Simulation summary

DFT-r2SCAN predicts that IrCo6Ti5 in Cmmm has a density of states within about 0.4 eV of the Fermi level of 0.832 states/eV per atom.
PBEsol+DMFT gives TaRhPtZn in I-4m2 a largest lasting moment of a d shell in the paramagnet of 0.040 μB, a largest instantaneous moment of a d shell of 1.191 μB and a mass enhancement of the quasiparticles of 1.027.
DFT-r2SCAN predicts that IrIn2 in Fddd has a lattice constant a of 5.360 Å, a lattice constant b of 9.895 Å, a lattice constant c of 18.07 Å, a density of 11.69 g/cm³, a mean distance to the nearest neighbour of 2.736 Å and a shortest distance from In to its first shell of neighbours of 2.703 Å.
PBEsol+DMFT predicts that MnPd5 in Amm2 has a largest lasting moment of a d shell in the paramagnet of 4.138 μB and a largest instantaneous moment of a d shell of 4.212 μB.
DFT-r2SCAN predicts that ScPt5In2 in I4/mmm (+1.5% biaxial strain in the (001) plane) has a density of states within about 0.2 eV of the Fermi level of 0.257 states/eV per atom, an energy relative to the unstrained cell of 4.797 meV/atom and a mean in-plane stress, positive in tension of 2.928 GPa.
DFT-PBEsol predicts that ordered LiIn0.5Al0.5STe0.5Se0.5 in P1 has a formation energy of -0.94 eV per atom.
MACE-MPA-0 (machine-learned potential) gives Hf5Fe in C2/m (+1% uniaxial strain along [001]) a volume of 19.9 Å³ per atom.
DFT-r2SCAN gives Cd2Hg2SeTe3 in Cm a density of 6.670 g/cm³, a mean distance to the nearest neighbour of 2.757 Å, a lattice constant a of 15.84 Å, a lattice constant b of 9.155 Å, a lattice constant c of 9.156 Å and a β of the conventional cell of 125.3 °.
MS-B86bl predicts that CePt2Zn3 in P6/mmm (remark: doubtful: it includes the strain energy of another functional's geometry) has a formation energy of -0.68 eV per atom.
Experiment gives unstrained PdS2 (Pbca) a band gap of 0.7 eV. DFT-r2SCAN predicts that PdS2 in Pnnm (+3.6% biaxial strain in the (100) plane, other dimensions held) has a computed band gap of 0.00 eV.
B3LYP gives Ag5FBr4 in I4/mmm a computed band gap of 1.74 eV.
DFT-PBEsol predicts that CaNiSi2 in P6_3/mmc has a transverse speed of sound in a polycrystal of 3.837 km/s and an elastic Debye temperature of 494.4 K.
Experiment gives unstrained MnAlGe (Cu2Sb type, P4/nmm) an ordered moment of 1.7 μB (for Mn, M(I) site). TASK predicts that Cu2Sb-type MnAlGe (+1% uniaxial strain along [100]) has a density of states within about 0.2 eV of the Fermi level of 0.412 states/eV per atom, a spin polarisation near the Fermi level of -29.12 % and a largest spin moment on one atom of 3.159 μB.
HSE12 predicts that Ta3SBr7 in Cm (+3% uniaxial strain along [010], other dimensions held) has an onset of strong absorption (10 per μm) of 1.999 eV, a reflectance at 589 nm of 25.08 %, a refractive index at 589 nm of 2.756, an extinction coefficient at 589 nm of 0.779, a refractive index at 193 nm of 2.329 and an extinction coefficient at 193 nm of 0.781.
DFT-PBEsol predicts that GdY3Sc4O12 in Pm has a hole mass (harmonic mean over directions) of 0.976 m_e and a largest spin moment on one atom of 6.847 μB.
DFT-PBEsol gives Ti3Nb2Cr2 in C2/m a density of states within about 0.2 eV of the Fermi level of 1.330 states/eV per atom, a shear modulus (Hill average) of 25.21 GPa, a Young's modulus (Hill average) of 71.93 GPa, a Poisson's ratio (Hill average) of 0.427, a longitudinal speed of sound in a polycrystal of 5.379 km/s and a transverse speed of sound in a polycrystal of 1.923 km/s.
PET-OMat-S (machine-learned potential) gives TiCo2CuAlGa in Pmm2 (Pmm2 order with 0% unlike pairs) a formation energy of -0.35 eV per atom.
As measured, unstrained NbPt3 (P21/m) has a volume of 15.35 Å³/atom (diffraction). DFT-PBEsol gives NbPt3 in Pm-3m (+0.75% uniaxial strain along [001]) a volume of 15.4 Å³ per atom.
GFN1-xTB (tight binding) predicts that B4NP2As in P3m1 has a volume of 10.8 Å³ per atom.
TM predicts that Zr3O in P6_322 (at 5 GPa) has a density of states within about 0.2 eV of the Fermi level of 0.649 states/eV per atom.
r²SCAN+rVV10 gives C5FeO5 in C2/c (-1.2% biaxial strain in the (100) plane) an energy relative to the unstrained cell of 0.309 meV/atom and a mean in-plane stress, positive in tension of -0.308 GPa.
DFT-HSE06 predicts that bcc Nb (-3% uniaxial strain along [001], other dimensions held) has a density of states within about 0.2 eV of the Fermi level of 1.230 states/eV per atom and a mean Fermi velocity of 6.778 10⁵ m/s.
AM05 gives bcc Mo (-1.5% biaxial strain in the (111) plane) a density of states within about 0.2 eV of the Fermi level of 0.605 states/eV per atom, a mean Fermi velocity of 8.171 10⁵ m/s, an energy relative to the unstrained cell of 9.665 meV/atom and a mean in-plane stress, positive in tension of -6.569 GPa.
DFT-HSE06 predicts that CoRh4 in I4/m has a transverse speed of sound in a polycrystal of 3.155 km/s and an elastic Debye temperature of 439.6 K.
SCAN0 gives CsNiO2 in Cmcm (spins ferromagnetic) a largest spin moment on one atom of 0.520 μB.
PET-OMat-S (machine-learned potential) predicts that MgMnSi in P4/nmm (remark: without LO-TO splitting) has a highest zone-center phonon of 365 cm⁻¹.
HSE06+D3 gives SeOH2 in Pca2_1 (at 1.5 GPa) an electron effective mass of 0.44 electron masses.
DFT (LDA) gives CrNi2Ga in P4/mmm an elastic constant C12 of 155.6 GPa, an elastic constant C13 of 181.5 GPa, an elastic constant C33 of 253.9 GPa, an elastic constant C44 of 121.5 GPa, a largest spin moment on one atom of 2.353 μB and a magnetocrystalline anisotropy (positive for an easy axis) of -0.063 meV/atom.
HSE06+D3(BJ) predicts that C2H4Sb4 in Cc (at 1.5 GPa) has a computed band gap of 0.27 eV.
DFT-HSE06 gives Pb3FeNb2O9 in P-3m1 (remark: doubtful: it includes the strain energy of another functional's geometry) a formation energy of -1.91 eV per atom.
DFT-r2SCAN gives SmHO2 in P2_1/m a volume of 12.0 Å³ per atom.
DFT-r2SCAN gives TaMo2S4 in C2/m (on the lattice of VMo2S4) a density of states within about 0.2 eV of the Fermi level of 0.476 states/eV per atom.